Calculated properties

According to PBE, Be1 C1 Sn1 Te1 (space group I212121) has a calculated band gap of 0.00 eV.
According to PBE+rVV10L, O4 Ti1 W1 (space group Cmmm) (+3% uniaxial deformation along [010], cell otherwise fixed) has a calculated band gap of 0.00 eV.
At the HSE06@PBE level, Al4 In1 N6 Y1 (space group Cm) shows a calculated band gap of 3.34 eV.
At the PBE0 level, As2 In3 Sb1 (space group P3m1) (remark: doubtful: the run may have ended in a false, metastable or unconverged electronic or spin state) shows a calculated band gap of 0.00 eV.
At the SCAN level, BaPbTi2O6 (space group Amm2) (+1.5% biaxial strain in the (001) plane) shows a calculated band gap of 2.60 eV.
At the HSE06@PBE level, CdI2-type magnesium dibromide ((0001) biaxial strain, ε = -0.5%) shows a calculated band gap of 5.62 eV. Experimentally, unstrained MgBr2 (P-3m1) has a band gap of 8.2 eV.
According to PBEsol, Lu1 O3 Y1 (space group P3m1) (+1% uniaxial deformation along [11-20], cell otherwise fixed) has a calculated band gap of 4.27 eV.
According to HSE06, HfZr3O8 (space group I-42m) has a calculated band gap of 5.84 eV.
According to PBE+D3(BJ), ordered AlP0.75As0.25 (space group R3m) ([0001]–[11-20] shear strain: +1.5%) has a calculated band gap of 1.28 eV.
At the PBE0 level, Al3 B1 N6 Sc2 (space group P3m1) shows a calculated band gap of 4.33 eV.
At the HSE06 level, Al2 La3 O9 Ru1 (space group Cmmm) shows a calculated band gap of 0.00 eV.
According to HSE06@PBE, Ge2 O8 Si1 Sn1 (space group Cmm2) ((001) biaxial strain, ε = +2%) has a calculated band gap of 3.02 eV.
According to GW (G0W0@PBE), ordered WS0.75Se1.25 (space group Pm) has a calculated band gap of 1.13 eV.
According to HSE06, Bi2 Mn1 Se4 (space group C2/m) ((001) biaxial strain, ε = -1.5%) has a calculated band gap of 1.21 eV.
According to PBE, LaGaSe3 (space group Pm-3m) has a calculated band gap of 0.00 eV.
At the rev-vdW-DF2 level, Au (space group Im-3m) shows a calculated band gap of 0.00 eV. In experiments on Au (Fm-3m), the band gap is 0 eV (a metal, no gap).
According to HSE06@PBE, Al1 La2 Lu1 O6 (space group C2/m) has a calculated band gap of 5.94 eV.
At the PBE level, O4 Ti1 V1 (space group Cmmm) (+1% uniaxial deformation along [001], cell otherwise fixed) shows a calculated band gap of 0.00 eV.
At the HSE06 level, ordered Si0.5Ge0.5 (space group R3m) (+1% (11-20) biaxial strain, out-of-plane dimension fixed) shows a calculated band gap of 1.00 eV. Measurements on Si0.5Ge0.5 (alloy, amorphous) find an optical gap of 1.43 eV (film, hydrogenated a-Si,Ge:H, about 50 at.% Ge, magnetron sputtered, Tauc plot).
According to HSE06, silver cobaltite (space group R-3m) (+1.5% uniaxial deformation along [0001], cell otherwise fixed) (remark: doubtful: the step to a band edge, which was taken from another method's bands, may not hold here) has a calculated band gap of 2.66 eV.
At the WC level, K1 La1 O6 Ti2 (space group Pmm2) ([001]–[010] shear strain: +5.4%) shows a calculated band gap of 1.82 eV.
According to PBEsol0, cassiterite (tin(IV) oxide) has a calculated band gap of 3.03 eV. Experimentally, it has a band gap of 3.7 eV (rutile).
According to GW (G0W0@LDA), ordered Mg0.5Hg0.5I2 (space group P-4m2) (+1.5% (001) biaxial strain, out-of-plane dimension fixed) has a calculated band gap of 2.90 eV.
At the r2SCAN+D3(BJ) level, wurtzite aluminium nitride (-1.5% uniaxial deformation along [11-20]) shows a calculated band gap of 4.88 eV. As measured, unstrained AlN (P63mc) has a band gap of 6.0 eV (direct).